1. PrPt4B (P6/mmm): r2SCAN (remark: 4f moments left out) magnetic moment per atom 0.00 μ_B/atom
2. ZnBeGe<sub>2</sub>As<sub>4</sub>(102) surface (I-4, No. 82): r2SCAN surface energy σ 0.84 J/m²
3. Sn<sub>2</sub>W<sub>5</sub>Ta<sub>6</sub> (P4/mmm, No. 123): r2SCAN theoretical VBM–CBM gap 0.00 eV
4. FeK<sub>2</sub>GeSi<sub>2</sub>O<sub>9</sub> (P-1, No. 2): r2SCAN+U largest site-resolved magnetic moment 3.53 Bohr magnetons, saturation magnetic polarisation J<sub>s</sub> 0.00 T, magnetic energy difference ΔE = E<sub>other</sub> − E<sub>FM</sub> (lowest-energy other order) -6 meV per magnetic atom
5. Ga<sub>3</sub>Pt<sub>4</sub>Ge<sub>4</sub> (R-3m, No. 166), H<sub>i</sub>: r2SCAN (remark: in a cell of 33 atoms) binding energy of a single interstitial H atom -1.05 eV, partial atomic volume of a single added H atom 4.4 Å3
6. ZnSi<sub>3</sub>C<sub>2</sub>N<sub>2</sub> (P-4m2, No. 115): DD-r2SCANH with spin-orbit coupling offset of the lowest direct gap above the band gap computed with DD-r²SCANH 0.13 eV
7. GdIn13Se21 (P3): r2SCAN+rVV10 (remark: the magnetic order is undecided) largest site-resolved magnetic moment 6.98 Bohr magnetons, saturation magnetic polarisation J<sub>s</sub> 0.09 T, magnetic energy difference ΔE = E<sub>other</sub> − E<sub>FM</sub> (lowest-energy other order) 0.0 meV per magnetic atom
8. ThTe4 (I422), (101) surface: r2SCAN+rVV10 surface energy σ 0.39 J/m²
9. PdSiSe (Pca2<sub>1</sub>, No. 29): r2SCANh magnetic moment per atom 0.00 μ_B/atom
10. Hf4TaC5 (R-3m): r2SCAN formation energy -1.03 eV atom⁻¹
11. La4GeN2 (Cmcm), (130) surface: r2SCAN surface energy σ 0.65 J/m²
12. Rh<sub>4</sub>Y<sub>5</sub>Ge<sub>10</sub>(110) surface (P4/mbm, No. 127): r2SCAN surface energy σ 1.29 J/m²
13. PtBaRa (R-3m, No. 166): r2SCAN+rVV10 D<sub>calc</sub> 6.76 g/cc, E<sub>hull</sub> (compound itself excluded from the hull) 0 meV atom⁻¹, cohesive energy per atom 3.97 eV atom⁻¹, total DOS at the Fermi energy 0.43 per eV per atom
14. NpSc<sub>3</sub>Ba<sub>4</sub>O<sub>12</sub> (Im-3m, No. 229): r2SCAN V/N 14.8 A^3/atom
15. WNiPd (Pmmn), (011) surface, no spin: r2SCAN work function 4.93 eV
16. Re<sub>5</sub>W<sub>3</sub>Zr<sub>4</sub>(12-32) surface (R-3m, No. 166): r2SCAN surface energy σ 3.14 J/m²
17. Zr<sub>2</sub>KO<sub>2</sub>N(0001) surface (P-6m2, No. 187): r2SCAN work function 2.65 eV
18. strontium orthoborate (R-3c, No. 167): PBEsol V/N 13.2 A^3/atom; vs experimental value: volume 13.48 Å³/atom (diffraction)
19. Ta<sub>2</sub>K<sub>4</sub>Se<sub>9</sub> (P-1, No. 2): r2SCAN0 V/N 31.9 A^3/atom
20. USc$_{6}$C$_{6}$ (uranium scandium carbide) (No. 148): r2SCAN G-modulus 84 GPa, elastic modulus (E) 207 GPa
21. CaMg5MnO8 (Immm): HSE06 formation energy -2.59 eV atom⁻¹
22. KNOF<sub>2</sub> (Pnma, No. 62): r2SCAN r2SCAN electronic dielectric constant 2.26
23. SiOS(001) surface (C2, No. 5): r2SCAN+rVV10 E<sub>vac</sub> − E<sub>VBM</sub> 6.58 eV
24. TiGe<sub>6</sub>NbMoF<sub>24</sub> (P-1, No. 2): r2SCAN+U+rVV10 (remark: the magnetic order is undecided) magnetic moment per atom 0.09 μ_B/atom
25. SnIn<sub>2</sub>CdN<sub>4</sub> (I-4, No. 82): HSE06 theoretical minimum direct band gap 0.48 eV, theoretical E<sub>gap</sub> with SO coupling 0.48 eV
26. KLiTlGaF6 (F-43m): r2SCAN V/N 13.2 A^3/atom
27. Ti<sub>7</sub>Sr<sub>8</sub>SiO<sub>24</sub>(310) surface (Pm-3m, No. 221): r2SCAN surface energy σ 1.33 J/m²
28. ThSiSeS<sub>3</sub> (C2, No. 5): r2SCAN D<sub>calc</sub> 4.82 g/cc, E<sub>hull</sub> (compound itself excluded from the hull) 68 meV atom⁻¹, cohesive energy per atom 5.09 eV atom⁻¹
29. MgAgPS<sub>4</sub> (Pna2<sub>1</sub>, No. 33): r2SCAN+rVV10 D<sub>calc</sub> 3.21 g/cc, E<sub>hull</sub> (compound itself excluded from the hull) 56 meV atom⁻¹, cohesive energy per atom 3.61 eV atom⁻¹
30. CdMgO<sub>2</sub> (R-3m, No. 166): r2SCAN D<sub>calc</sub> 6.27 g/cc, cohesive energy per atom 4.17 eV atom⁻¹
31. Nb<sub>20</sub>TaSc<sub>2</sub>S<sub>40</sub>(001) surface (P-1, No. 2), slab: large: BEEF-vdW, on RPBE's structures (remark: relaxed again to a c axis 7% longer than its try's) ΔE<sub>ads</sub> of H* (DFT, BEEF-vdW) -0.36 eV
32. NaHf3TaC3S2 (R3m): r2SCAN V/N 14.5 A^3/atom